First-principles data

Al2 Cu1 Rh1 (P4/mmm, tetragonal) by DFT-LDA => E_form -0.67 eV atom⁻¹
zinc-blende CdTe (F-43m), +1.5% biaxial strain in the (001) plane by DFT (PBEsol) => strain energy 1.773 meV per atom, half-trace of the in-plane stress tensor (compression negative) 0.595 GPa
Li2O (Fm-3m), at 2 GPa by PET-OMAD-S (machine-learned potential) => directionally averaged lattice thermal conductivity κ_L at 300 K 21.62 W m-1 K-1, average κ_L at 300 K (isotopically pure) 22.37 W m-1 K-1
6H-SiC (P63mc), started as P63mc (form 1) by r2SCAN meta-GGA => calculated band-gap energy 2.42 eV; vs experiment: band gap = 2.86 eV (6H, 300 K)
Ga2AlP3 (P3m1) by DFT-LDA => calculated band-gap energy 1.44 eV
Al1 In1 P2 (P-4m2, tetragonal) by HSE06 hybrid DFT => calculated band-gap energy 2.28 eV; vs experiment: Al0.5In0.5P (alloy, F-43m): smallest direct gap = 2.69 eV (film, 5 K)
wurtzite CdS (P63mc) by DFT (PBEsol) (remark: without LO-TO splitting) => highest Γ-point phonon frequency 298 cm-1; vs experiment: CdS (F-43m): highest zone-centre phonon = 246 cm⁻¹ (film, 4.1 nm, 100 K, in situ resonant Raman)
In4 N1 Sb3 (P-43m, cubic) by DFT (PBEsol) => E_form 0.13 eV atom⁻¹
N2 Ti1 Y1 (P4/mmm, tetragonal) by DFT (PBEsol) (remark: doubtful: the cell and its end members may not have kept one structure) => enthalpy of mixing ΔH_mix from the Fm-3m end members YN and TiN 266.9 meV per atom
MgCd2Te3 (I-4m2) by PET-OMat-S (machine-learned potential) => cell volume per atom 35.7 Å^3/atom
Al1 N2 Sc1 (P4/mmm, tetragonal), -1.5% uniaxial strain along [110] by DFT (PBE) => cell volume per atom 10.1 Å^3/atom
C3 Hf2 Ti1 (P-3m1, trigonal) by PET-MAD-S 1.6 (machine-learned potential) => Voigt–Reuss–Hill shear modulus 177.4 GPa, aggregate Young's modulus Y (VRH) 420.0 GPa, elastic tensor component C11 458.8 GPa, elastic tensor component C12 107.3 GPa, elastic tensor component C13 107.5 GPa, elastic tensor component C33 433.5 GPa